r²SCAN+rVV10 gives Sm-211 (CuSm₂BaO₅) (remark: in its own antiferromagnetic order; 4f moments left out) a net magnetic moment μ of 0.00 Bohr magnetons per atom.

rev-vdW-DF2 gives honeycomb lithium iridate (remark: the same as without the splitting, since it is a metal in rev-vdW-DF2) a highest Γ-point phonon frequency including LO-TO splitting of 593 cm⁻¹.

In the lab, KMgF3 (Pm-3m) shows a C44 of 50 GPa (298 K, ultrasonic pulse superposition). vdW-DF2 gives parascandolaite (potassium trifluoromagnesate) a C33 of 130 GPa, a C44 of 45.9 GPa and a C66 of 45.9 GPa.

revPBE+D3 predicts that TiP-type molybdenum monocarbide has a bulk elastic modulus of 356 GPa.